| formula | space group | system | observed | method | result |
|---|---|---|---|---|---|
| BiGaS3 | P21/m | - | - | derived from AMSET without the carriers' screening of phonons (r2SCAN's bands fitted to HSE06's, with spin-orbit coupling), and from the phonons' Boltzmann equation (r2SCAN+rVV10) | peak figure of merit with electrons at 600 K for the lattice scaled from 300 K 0.142 |
| Au$_{3}$Pd$_{4}$ | R-3m | - | - | PBEsol | formation energy -0.01 eV per atom |
| L21 TbCu2In | - | - | - | PBEsol | density 9.52 g/cm³; energy above competing phases 27 meV/atom; states at Fermi level 0.34 per eV per atom |
| ZrMoAl | Amm2 | - | - | r2SCAN | volume 17.9 Å³ per atom |
| Al$_{4}$BaO$_{7}$ | C2/c | - | - | r2SCAN | formation energy -3.31 eV per atom |
| (10-14)-oriented 3R-calcium digermanide surface | - | - | - | r2SCAN+rVV10 | surface energy 0.97 J/m² |
| As$_{3}$Ga$_{5}$Te$_{3}$ | Cm | temperature: 300 | - | r2SCAN+rVV10 | lattice thermal conductivity along c at 300 K by the Boltzmann equation in r2SCAN 8.63 W/(m K) |
| Sc3Sn7 | Cmmm | - | - | r2SCAN | redness a* less yellowness b* 1.3 |
| Co$_{2}$GaV | Fm-3m | - | formation enthalpy -113 kJ/mol (at 298 K, by direct synthesis calorimetry) | r2SCAN | formation energy -0.32 eV per atom |
| K5AsS4Br2 | Amm2 | - | - | r2SCAN with independent particles and HSE06's gap, at 589 nm | birefringence at 589 nm, if that lies below the direct gap 0.005; refractive index at 589 nm, if that lies below the direct gap 1.82 |
| AgInSeS | Cc | - | - | TASK | calculated excess of the least direct gap over the band gap in TASK 0.00 eV |
| Ag$_{4}$Au$_{3}$Ga | I4/mmm | - | - | r2SCAN+rVV10 | plasma frequency along a 7.43 eV; plasma frequency along b 7.43 eV; plasma frequency along c 5.54 eV; highest plasma frequency of any direction 7.43 eV |
| Mo5As4 | I4/m | - | - | r2SCAN | bulk modulus 162 GPa |
| Ca$_{2}$GaN$_{4}$P | Pmn2$_{1}$ | - | - | r2SCAN | density 3.74 g/cm³; energy above competing phases 206 meV/atom; cohesive energy 4.65 eV/atom |
| HoNiC2 | Amm2, no. 38 | - | - | r2SCAN | spread of the superconducting gap over the Fermi surface in r2SCAN, with any correction for spin-orbit coupling 41 %; London penetration depth without defects in r2SCAN, with any correction for spin-orbit coupling 76 nm; coherence length without defects in r2SCAN, with any correction for spin-orbit coupling 152 nm; product of λ and the phonons' mean square energy in r2SCAN, with any correction for spin-orbit coupling 953 meV²; logarithmic mean energy of the phonons that couple in r2SCAN, with any correction for spin-orbit coupling 19.4 meV |
| Ca$_{2}$NiO$_{4}$ | I4/mmm | - | - | r2SCAN+DMFT at 600 K with no U on the anions | weight of the conductivity under 0.5 eV by DMFT, as a share of the bands' 113 %; daylight transmittance of a 10 nm film by DMFT 70.9 %; solar absorptance of a metal's flat surface by DMFT 59 %; absorption coefficient at 633 nm by DMFT 26.3 per μm; reflectance at 633 nm by DMFT 37 %; paramagnet's gap in DMFT's optics 0.0 eV |